Computed values

Calculations on CoFe (Amm2) (-1.5% uniaxial strain along [001], other dimensions held) with DFT (PBE) (remark: doubtful) yield a strain energy E_s of 3.032 meV/atom.
Calculations on trigonal InAlN2 (P3m1) with DFT (PBE) yield an electron effective mass m* of 0.13 mₑ.
With DFT (PBEsol), we obtain for triclinic Li4SnO4 (P-1) (remark: doubtful) a hole effective mass (harmonic mean over directions) of 2.108 mₑ.
With GFN1-xTB (tight binding), we obtain for PdNi3Si4 (Pm) (remark: doubtful: it relaxed to a cell whose proportions differ from the given one's by over 8%) an average volume per atom of 14.4 Å³ per atom.
Calculations on tetragonal Sc3In2N5 (I4/mmm) (-3% biaxial strain in the (001) plane) with DFT (PBEsol) yield a cell length a of 3.117 Å, a c of 23.34 Å, a calculated density of 6.363 g/cm3, a mean nearest-neighbour distance of 2.204 Å, a shortest Sc–neighbor distance in the first coordination shell of 2.204 Å and a d_max from Sc to its first coordination shell of 2.351 Å.
With HSEsol, we obtain for trigonal W3MoSe4Te4 (P3m1) a calculated energy band gap of 0.56 eV.
With DFT (PBEsol), we obtain for BaAl2HfO6 (R32) a formation enthalpy of -2.98 eV/atom.
With DFT (PBE), we obtain for tetragonal Sr2RuHfO6 (P4/mmm) (remark: doubtful) a spin polarisation of the electronic states near the Fermi level of -42.29 % and a maximum atom-resolved spin moment of 1.364 Bohr magnetons.
Calculations on monoclinic WGeSi2O8 (Pm) with DFT (PBE) yield an average of the 6 shortest interatomic distances from the W site of 2.029 Å.
Calculations on monoclinic ZnC2Se2 (Pc) (on the lattice of CdC2Se2) with DFT (PBEsol) (remark: doubtful) yield a mean density of states in a window of roughly ±0.2 eV centred on E_F of 0.025 states/eV per atom.
Calculations on C15 LuFe2 (spins ferromagnetic) with DFT (PBEsol) yield a magnetic moment of 1.02 μB/atom. Measurements on LuFe2 (Fd-3m) find a saturation moment per atom of 0.99 μB (4.2 K, saturation magnetization).
With DFT (PBE), we obtain for orthorhombic YCr6Ga4Al2 (Immm) a cell length a of 5.064 Å, a cell parameter along the b axis of 8.681 Å and a c of 8.719 Å.
Calculations on monoclinic Li2TaNbO6 (C2) with DFT (r2SCAN) yield a cell length a of 5.050 Å, a cell parameter along the b axis of 9.628 Å, a c of 5.038 Å, a calculated density of 5.327 g/cm3, a mean nearest-neighbour distance of 1.980 Å and a β angle of the conventional unit cell of 102.4 degrees.
Calculations on hexagonal NbWMo2Te8 (P-6m2) with DFT (r2SCAN) (remark: doubtful: it includes the strain energy of another functional's geometry) yield a formation enthalpy of -0.28 eV/atom.
With DFT (PBEsol), we obtain for Si2GeO6 (C2) (+2.25% biaxial strain in the (001) plane) a strain energy E_s of 2.629 meV/atom and a mean in-plane normal stress in the tension-positive convention of 1.606 GPa.
With DFT (PBE), we obtain for tetragonal InGa2YN4 (P-42m) a calculated energy band gap of 0.79 eV.
With MACE-MPA-0 (machine-learned potential), we obtain for cubic Na3AgO (Pm-3m) (-0.8% biaxial strain in the (001) plane) a strain energy E_s of 0.535 meV/atom and a mean in-plane normal stress in the tension-positive convention of -0.517 GPa.
Calculations on hexagonal SiS2 (P6_3/mmc) with PET-OMAD-S (machine-learned potential) (remark: doubtful: it includes the strain energy of another functional's geometry) yield a formation enthalpy of -0.21 eV/atom. In the lab, SiS2 (Ibam) shows a formation enthalpy of -250 kJ/mol (298 K, thermochemical tables).
With HSE06@PBE, we obtain for cubic LaAlO3 (Pm-3m) (+1.5% biaxial strain in the (001) plane, other dimensions held) a calculated minimum direct energy gap of 5.195 eV. Experimentally, unstrained LaAlO3 (perovskite, R-3c) has a band gap of 5.6 eV.
Calculations on hexagonal Eu2YNi9Ga6 (P6/mmm) with PBE+U yield a cell length a of 9.058 Å and a c of 3.942 Å.
Calculations on HfWN2 (P-6m2) (-2.4% uniaxial strain along [0001], other dimensions held) with revPBE yield a mean density of states in a window of roughly ±0.2 eV centred on E_F of 0.358 states/eV per atom.
Calculations on rhombohedral TaNb4N5 (R-3m) with PET-OMAD-S (machine-learned potential) yield a bulk modulus of 337 GPa.
With rev-vdW-DF2, we obtain for monoclinic AlB3N4 (Pm) (-2% uniaxial strain along [100]) an electron effective mass m* of 0.60 mₑ.
Calculations on LaMn4Zn8 (I4/mmm) with PET-OMat-S (machine-learned potential) yield a bulk modulus of 26 GPa.